Calculated properties

Mn in Im-3m by MACE-MPA-0 (machine-learned potential) → average volume per atom 11.0 Å³ per atom; vs experiment: Mn (I-43m): volume 12.21 Å³/atom (298 K, diffraction)